HSEsol predicts that NbS4 in C2/m has a ΔHf of -0.54 eV atom⁻¹.

optB86b-vdW predicts that orthorhombic SbTeI in Pnma has a ΔHf of -0.21 eV atom⁻¹. When SbTeI (C2/m) is measured, the formation enthalpy is -55.9 kJ/mol (at 298 K, by electromotive force measurements).

r²SCAN+rVV10 predicts that TlLuSn2S4 in R3m (no spin) has a ΔHf of -1.04 eV atom⁻¹.

r2SCAN predicts that rhombohedral Cr2V3Se6 in R-3 has a ΔHf of -0.96 eV atom⁻¹.

r2SCAN predicts that cubic Cr4GeS8 in F-43m has a ΔHf of -0.88 eV atom⁻¹.

r²SCAN+rVV10 gives KNaS in P-43m a ΔHf of -1.23 eV atom⁻¹.

r²SCAN+U predicts that monoclinic RbMnF5 in C2/c has a ΔHf of -2.75 eV atom⁻¹.

PBE predicts that rutile-type ZnF2 has a ΔHf of -2.29 eV atom⁻¹. Experiment gives it a formation enthalpy of -764 kJ/mol (tetragonal).

r2SCAN gives orthorhombic Li2ZnO2 in Pbcn a ΔHf of -1.79 eV atom⁻¹.

r²SCAN+U predicts that orthorhombic NiFeOF3 in Pmmm has a ΔHf of -2.17 eV atom⁻¹.

PBE predicts that tetragonal BaAl2 in I41/amd has a ΔHf of -0.16 eV atom⁻¹.

HSE06 gives cubic CaZrF6 in Fm-3m a ΔHf of -4.03 eV atom⁻¹.

HSE06 predicts that monoclinic LiCa2SiN3 in C2/m has a ΔHf of -1.07 eV atom⁻¹.

r²SCAN+rVV10 predicts that tetragonal CaBiO2Cl in P4mm has a ΔHf of -2.20 eV atom⁻¹.

r2SCAN predicts that tetragonal TmMg4Ir4 in I4/m has a ΔHf of -0.35 eV atom⁻¹.

r²SCAN+rVV10 predicts that BiIrS in Pca21 (no spin) has a ΔHf of -0.34 eV atom⁻¹.

HSE06 predicts that KRa2Nb3O10 in Pm has a ΔHf of -2.79 eV atom⁻¹.

r²SCAN+rVV10 gives hexagonal TlCu(CO3)(OH) in P63/m a ΔHf of -1.14 eV atom⁻¹.

r²SCAN+U predicts that MnCr2VO8 in Imm2 has a ΔHf of -2.13 eV atom⁻¹.

r2SCAN predicts that tetragonal RuVAsO6 in P42nm has a ΔHf of -1.70 eV atom⁻¹.

r2SCAN gives Gd2Mn2C3 in C2/m a ΔHf of -0.29 eV atom⁻¹.

r²SCAN+rVV10 predicts that tetragonal CsNaCu2Se4 in P-421m has a ΔHf of -0.56 eV atom⁻¹.

r²SCAN+rVV10 gives tetragonal MnCu in P4/nmm a ΔHf of -0.06 eV atom⁻¹.

r²SCAN+rVV10 gives cubic Cs2InGaCl6 in Fm-3m a ΔHf of -1.76 eV atom⁻¹.